Computed values

YCoC2 (space group #38)
functional: PET-OMat-S (machine-learned potential)
volume per atom: 12.0 Å³ per atom

LaB6 (space group #221), aluminum atom occupying a boron lattice site (Al_B), 1/24 substitution
functional: PET-OMat-S (machine-learned potential)
substitution energy: 3.55 eV

ordered Ge0.75Sn0.25(110) surface (space group #12), 8.0 Å slab, dangling bonds saturated with H
functional: GGA-PBEsol
VBM depth below vacuum: 4.70 eV

ordered Zr0.25Ti0.75Si (space group #6), neutral missing zirconium atom (V_Zr), vs. pure elements, 32 atoms/cell
functional: GGA-PBE
defect formation energy: 3.61 eV

ordered Ga0.2Al0.8P(100) surface (space group #44), 5.8-Å-thick slab
functional: GGA-PBE
calculated smallest valence-to-conduction band gap at the same k-point: 0.642 eV

ordered W0.75Mo0.25S2 (space group #25)
functional: HSE
calculated largest gap near EF: 1.382 eV
calculated energy gap between occupied and unoccupied states: 1.382 eV
measured: W0.75Mo0.25S2 (alloy, P63/mmc): band gap = 2.27 eV (1 layer, 300 K, scanning tunnelling spectroscopy)

Si2N2O (space group #36), antimony atom occupying a silicon lattice site (Sb_Si), 1/12 substitution
functional: GGA-PBEsol
substitution energy: 6.13 eV

ordered CdSe0.5Te0.5(11-20) surface (space group #160), 9.1-Å-thick slab
functional: GGA-PBEsol
VBM depth below vacuum: 5.53 eV

W2SSe2Te (space group P3m1), P substituting for Se (site 2 of 2), 12.5% P
functional: r2SCAN+D3(BJ)
lattice parameter a: 3.324 Å
unit cell dimension c: 13.00 Å
average nearest-neighbor distance at the 3-coordinate dopant site: 2.372 Å
relative change in volume per atom: -0.935 %

MgZr3, film with its surfaces parallel to the (111) planes, ~10 Å thick, outermost Mg replaced by Sn
functional: GGA-PBEsol
mean nearest-neighbour (NN) spacing: 3.035 Å
vertical height h between the lowest and highest atoms: 7.970 Å
nearest-neighbor distance between a substituted site and the rest of the film: 3.136 Å

D019 Mg3Sn(0001) surface, 7.8-Å-thick slab
functional: PET-OMat-S (machine-learned potential)
surface energy γ: 0.49 J m⁻²

W (space group Pm-3n), (111) surface, 4.0 Å film
functional: GGA-PBE
electron work function: 4.54 eV
measured: W (phase not stated): work function = 4.6 eV (single crystal, (111) face, surface structurally changed by prolonged high-temperature outgassing; relative to W foil taken as 4.55 eV)